Calculated properties

With r2SCAN, we obtain for Cr1 Hf3 N5 [P-1] an E_f of -1.5 eV/atom.
Calculations on Cd3 S1 Se2 [Cc] with HSE06+D3 yield a HSE06 bulk modulus of 60 GPa, a G_HSE06 of 16 GPa, a Young's modulus E from the HSE06 hybrid functional of 44 GPa, a Debye-averaged speed of sound of 1.92 km s⁻¹ and a G_min of 8.6 GPa.
With r2SCAN, we obtain for Al2 Fe3 Ga1 [Pmmm] an E_f of -0.2 eV/atom.
With r2SCAN, we obtain for manganese arsenide [P2₁3] (without spin polarization) an atomic volume of 13 Å³ per atom. Experiment gives MnAs (Pnma) a volume of 16.73 Å³/atom (diffraction).
With r2SCAN, we obtain for F6 In1 V1 [R-3] (remark: the magnetic order is undecided) a net spin moment of 0.2 μB per atom.
With r2SCAN, we obtain for Ag2 Ir1 O6 W1 [P-1] a mass per unit volume of 7.88 g/cm³, an E_hull (compound itself excluded from the hull) of 74 meV/atom, a cohesive energy Ec of 4.99 eV/atom and a total density of states (TDOS) at EF of 0.15 per eV per atom.
Calculations on F4 O1 Rh1 V1 [P-1] with r2SCAN+U yield an atomic volume of 12 Å³ per atom.
Calculations on K1 Mo1 Na1 O6 V1 [P4/nmm] with r2SCAN yield a modulus of elasticity in shear of 81 GPa and an elastic modulus (E) of 198 GPa.
Calculations on Br4 Mo1 Nb1 O2 [C2/c] with r2SCAN+U+rVV10 yield a mass per unit volume of 4.23 g/cm³.
With r2SCAN+rVV10, we obtain for Cr1 S2 Se6 Ti3 [Cm] a ΔV/V0 on Mg insertion of 8.4 %, an average magnesium insertion voltage of 1.36 V, an average binding energy of interstitial Mg of 2.73 eV, a ΔE vs. competing phases (Mg-filled host) of 25 meV/atom, a gravimetric capacity when filled with Mg of 71 mAh/g and a number of Mg atoms inserted per formula unit of 1.
With r2SCAN, we obtain for N3 Ta1 W1 Zr3 [P4/nmm] a mass per unit volume of 10.55 g/cm³, an E_hull (compound itself excluded from the hull) of 49 meV/atom, a cohesive energy Ec of 7.36 eV/atom and a total density of states (TDOS) at EF of 0.37 per eV per atom.
Calculations on Hf1 Mn1 Zn2 [P3m1] with r2SCAN yield a mass per unit volume of 9.59 g/cm³, an E_hull (compound itself excluded from the hull) of 3 meV/atom, a cohesive energy Ec of 3.36 eV/atom and a total density of states (TDOS) at EF of 0.46 per eV per atom.